Simulation summary

| Compound | Space group | System | measured | Theory | Remark | Result |
|---|---|---|---|---|---|---|
| tetragonal bismuth ferrite | P4mm | - | BiFeO3 (R3c): volume = 12.47 Å³/atom (295 K, diffraction) | GGA-PBEsol | not the ground state | volume 13.1 Å³ per atom |
| triclinic ordered AgZn<sub>0.5</sub>Hg<sub>0.5</sub>AsS<sub>3</sub> | P1 | fixed Ag<sub>2</sub>CdHgAs<sub>2</sub>S<sub>6</sub> cell | - | HSE06@PBE | - | calculated band gap 2.32 eV |
| rhombohedral Li<sub>2</sub>GeMoSe<sub>6</sub> | R-3 | - | - | PET-MAD-S 1.6 (machine-learned potential) | without LO-TO splitting | highest zone-center phonon frequency 314 cm⁻¹ |
| orthorhombic Cr<sub>3</sub>Ta<sub>2</sub>CN<sub>4</sub> | Amm2 | - | - | PET-OMat-S (machine-learned potential) | - | lowest optical phonon at the zone centre (negative if imaginary) 103.6 cm⁻¹ |
| monoclinic Nb<sub>3</sub>Zr<sub>2</sub>C<sub>2</sub>N<sub>3</sub> | Cm | uniaxial strain ∥ [100]: +4.5% | - | r²SCAN | - | density of states at the Fermi level 0.365 states/eV per atom |
| cubic copper | Fm-3m | - | - | r²SCAN | - | density of states within about 0.2 eV of the Fermi level 0.283 states/eV per atom; mean Fermi velocity 11.52 10⁵ m/s |
| monoclinic CuAgS<sub>2</sub> | P2<sub>1</sub>/c | under biaxial strain of +2.4% in the (001) plane | - | GGA-PBE | - | density of states within about 0.2 eV of the Fermi level 0.398 states/eV per atom; energy relative to the unstrained cell 4.817 meV/atom; mean in-plane stress, positive in tension 1.636 GPa |
| hexagonal SnZnSeTe | P-6m2 | - | - | r²SCAN+rVV10 | - | calculated smallest direct gap 0.701 eV |
| tetragonal TiZrPbSrO<sub>6</sub> | P4mm | - | - | MACE-MPA-0 (machine-learned potential) | - | volume 13.9 Å³ per atom |
| trigonal ordered Zr<sub>0.5</sub>Ti<sub>0.5</sub>Te<sub>2</sub> | P-3m1 | - | - | rev-vdW-DF2 | - | volume 28.2 Å³ per atom |
| hexagonal palladium monogermanide | P6<sub>3</sub>/mmc | initial structure: NiAs type | - | GGA-PBE | - | density 8.612 g/cm³; mean distance to the nearest neighbour 2.585 Å; lattice constant a 3.699 Å; lattice constant c 5.828 Å; shortest distance from Pd to another atom 2.585 Å |
| In4As3P | P-43m | - | - | GGA-PBEsol | - | bulk modulus 58 GPa |
| tin disulfide | - | isolated sheet, +1% uniaxial strain along the shortest lattice vector | - | MACE-MPA-0 (machine-learned potential) | without LO-TO splitting | highest zone-center phonon frequency 317 cm⁻¹ |
| cubic ZnCoFeSi | F-43m | at 9 GPa | - | BLYP | - | density of states at the Fermi level 1.312 states/eV per atom; mean Fermi velocity 2.147 10⁵ m/s; spin polarisation near the Fermi level -68.25 %; largest spin moment on one atom 2.353 μB |
| tetragonal Ir<sub>2</sub>BaB<sub>2</sub> | I4/mmm | - | - | PET-OMat-S (machine-learned potential) | - | volume 18.3 Å³ per atom |
| cubic hafnium silicate | F-43m | - | HfSiO4 (I41/amd): volume = 10.73 Å³/atom (diffraction) | LDA | - | volume 22.6 Å³ per atom |